SevenNet-l3i5 (machine-learned potential) predicts that NbNiAs in Pnma has an average volume per atom of 14 Å3/atom.
When ZnAl2O4 (Fd-3m) is measured, the volume is 9.44 Å³/atom (diffraction). PBEsol predicts that ZnAl2O4 spinel in Fd-3m has an average volume per atom of 9 Å3/atom.